With LDA+SOC, we obtain for an atomically thin sheet of silicon diselenide (SiSe2) [P-4m2] (2-layer) an electron affinity of 4.04 eV.
With TPSS, we obtain for an atomically thin sheet of germanium selenide (GeSe) [R-3m] (2-layer) an electron affinity of 3.95 eV. In experiments on GeSe (Pnma), the electron affinity is 4.27 eV (ionisation energy less the band gap).
Calculations on ScSeS(110) [C2/m] (14.5 Å slab) with r2SCAN+SOC yield an electron affinity of 3.50 eV.
With optB88-vdW, we obtain for a neutral missing S atom (site 2 of 9) in a sheet of Sn4HfS9Se (30-atom supercell) (remark: doubtful) an electron affinity of 5.37 eV.
With TM, we obtain for ZnCd4S4Te(11-20) [R3m] (8.3 Å slab) an electron affinity of 4.04 eV.
With rVV10, we obtain for a sheet of Ga2TeSe [Pnma] (2 layers) an electron affinity of 4.47 eV.
Calculations on the (100) surface plane of potassium difluoroiodate (KIO2F2) [Pca21] (12.4 Å slab) with r2SCAN+D4 yield an electron affinity of 1.82 eV.
With vdW-DF-cx, we obtain for Mg2SrAs2(11-20) [P-3m1] (13.2 Å slab) an electron affinity of 2.66 eV.
Calculations on the (100) surface of BiInO3 [Pna21] (8.9 Å film) with PBEsol+D3 yield an electron affinity of 3.77 eV.
With r2SCAN+SOC, we obtain for Mg3S2Se(100) [Immm] (7.4 Å slab) an electron affinity of 3.18 eV.
Calculations on CoLaN3(010) [C2/m] (4.0 Å slab) with r2SCAN+rVV10 yield an electron affinity of 2.47 eV.
Calculations on an atomically thin sheet of Pb2SBr2 [Cmcm] (2-layer) with mBEEF yield an electron affinity of 3.35 eV.